Computed values

compound; symmetry; system; lab value; theory; calculated band gap [eV]
AgInNI; C2, No. 5; -; -; LDA; 0.00
Y2GeSiO7; Cm, No. 8; -; -; PBEsol; 4.32
PdNi5; C2/m, No. 12; -; -; PBEsol; 0.00
zinc-blende GaP; F-43m; (110) surface, 13.5 Å film; GaP (F-43m): band gap = 2.25 eV (p-type); HSE06@PBE; 1.60
Mg3ZnO4; R-3m; (11-20) surface, 7.5 Å film; -; r2SCAN; 1.88
GeBi2Se4; R3m; sheet, 2 layers; -; HSE03; 0.00
BaLa2HfO6; -; film, in (001) orientation,, about 9 Å thick, orientation given in the ordered crystal's axes, with yttrium in place of the outermost lanthanum; -; PBEsol; 3.34
Bi2NbVO8; I-4m2, No. 119; -; -; B3LYP; 4.12
InAlZnO4; R3m, No. 160; -; -; HSE06@PBE; 3.72
Ru2SnSeS2; Pc, No. 7; (010) face, film thickness 12.0 Å; -; PBEsol; 0.00
Be2Cd2Se3Te; Pmm2, No. 25; -; -; PBE+D3(BJ); 0.81
antifluorite Rb2Se; Fm-3m; -; -; HSE06@PBE; 2.60
MgCd3S2Te2; R3m, No. 160; -; -; PBE; 0.29
α-Bi; -; -; smallest direct gap = 0.01 eV (0 K, L-point gap of a semimetal, indirect band overlap); r2SCAN+D3(BJ)-ATM; 0.00
MgGeN2; P3m1; (11-20) surface, 9.6 Å film; MgGeN2 (Pna21): band gap = 4.28 eV (film, optical transmittance); HSE06+D3(BJ); 1.97
Al3PN2; Cmc21, No. 36; (110) face, film thickness 5.0 Å; -; PBE+D3(BJ); 1.95
vacancy-ordered double perovskite Cs2SnCl6; -; (111) face, film thickness 11.9 Å; bulk Cs2SnCl6 (Fm-3m): optical gap = 4.89 eV (powder, diffuse reflectance); HSE06@PBE; 4.20
tetragonal ZrO2; -; (100) face, film thickness 5.4 Å; bulk ZrO2 (tetragonal, P42/nmc): band gap = 5.8 eV; HSE06@PBE; 4.41
In3Al2As5; R3m, No. 160; (11-20) face, film thickness 6.3 Å; -; LDA; 0.48
LiZn; Pm-3m, No. 221; (110) face, film thickness 8.6 Å; -; PBE+D3(BJ); 0.00
Mg2CaCl6; C2/m; sheet, 1 layer; -; HSE06; 7.10
rock-salt CaS; -; (001) face, film thickness 11.3 Å; bulk CaS (Fm-3m): band gap = 4.4 eV (indirect); HSE06; 3.51
Sn2Si3Ge5C10; C2, No. 5; -; -; HSE06; 2.06
Sr2HfSnO6; I4/m, No. 87; (100) face, film thickness 11.5 Å; -; HSE06; 4.18